DFT results

- ordered Zr0.75Hf0.25O2 (#215): SevenNet-l3i5 (machine-learned potential) (remark: without LO-TO splitting) highest-frequency Γ mode without LO–TO splitting 714 cm^-1
- Na3As (#194): DFT-PBEsol (remark: without LO-TO splitting) highest-frequency Γ mode without LO–TO splitting 212 cm^-1
- Al2Hf2O7 (C2/m): MACE-MPA-0 (machine-learned potential) (remark: without LO-TO splitting) highest-frequency Γ mode without LO–TO splitting 881 cm^-1
- low quartz (SiO2), +3% uniaxial strain along [1-100]: WC (remark: without LO-TO splitting) highest-frequency Γ mode without LO–TO splitting 1098 cm^-1; vs observed: unstrained SiO2 (P3221): highest zone-centre phonon = 1157 cm⁻¹ (1.5 K, infrared reflectivity fit)
- PtZrP2 (#129): SevenNet-0 (machine-learned potential) (remark: without LO-TO splitting) highest-frequency Γ mode without LO–TO splitting 270 cm^-1
- TaSbO5 (P2/m): DFT-PBEsol (remark: without LO-TO splitting) highest-frequency Γ mode without LO–TO splitting 876 cm^-1
- Fe6CoPt (#38): EAM (force field) (remark: without LO-TO splitting) highest-frequency Γ mode without LO–TO splitting 326 cm^-1
- ZrTiMoSi6 (#3): MACE-MPA-0 (machine-learned potential) (remark: without LO-TO splitting) highest-frequency Γ mode without LO–TO splitting 380 cm^-1
- 3C-SiC (#216), -1.5% uniaxial strain along [001], other dimensions held: SCAN (remark: without LO-TO splitting) highest-frequency Γ mode without LO–TO splitting 804 cm^-1; vs observed: unstrained SiC (3C (zinc blende), F-43m): highest zone-centre phonon = 797.5 cm⁻¹ (292 K, FTIR reflectance)
- WS2, sheet, +1.6% biaxial strain in its plane: GFN1-xTB (tight binding) (remark: without LO-TO splitting) highest-frequency Γ mode without LO–TO splitting 439 cm^-1
- PdIn3 (#71): DFT-PBEsol (remark: without LO-TO splitting) highest-frequency Γ mode without LO–TO splitting 198 cm^-1
- AgNO3 (#167), on the lattice of NaNO3: MACE-MPA-0 (machine-learned potential) (remark: without LO-TO splitting) highest-frequency Γ mode without LO–TO splitting 1234 cm^-1